crystal; space group; system; theory; result; observed
cubic Zr₃Ga intermetallic; Pm3̄n, no. 223; -; SG4; formation energy from the elements -0.35 eV/atom; -
cubic MgTe (magnesium telluride); F4̄3m, no. 216; +0.8% biaxial strain in the (001) plane; optB88-vdW; volume per atom 34.8 Å³/atom; unstrained MgTe (P63mc): volume = 33.00 Å³/atom (diffraction)